Calculated properties

* HgPbSTe in R3m, rhombohedral: vdW-DF2 volume 39.1 Å³/atom
* L12 Pd3Ti, [111] axis strained uniaxially by -3.6%: DFT-HSE06 volume 14.4 Å³/atom; vs measured: unstrained Pd3Ti (Pm-3m): volume = 13.94 Å³/atom (diffraction)
* C2H4Sb4 in Cc, monoclinic: PET-MAD-S 1.6+D3(BJ) (machine-learned potential) volume 20.1 Å³/atom
* Na2ZnSiSe4 in I-4, at 2 GPa: DFT-PBEsol volume 23.3 Å³/atom